Computed values

With DFT-r2SCAN, we obtain for orthorhombic Sc2InAl2N5 [No. 71] (+1.5% uniaxial deformation along [100]) a maximum distance from Sc to its first-shell neighbors of 2.311 Å and an average lateral strain of -0.296 %.
Measurements on BaTiS3 (P63/mmc) find a volume of 22.92 Å³/atom (diffraction). With PET-OMat-S (machine-learned potential), we obtain for hexagonal BaTiS3 [No. 194] a cell volume per atom of 23.4 Å³/atom.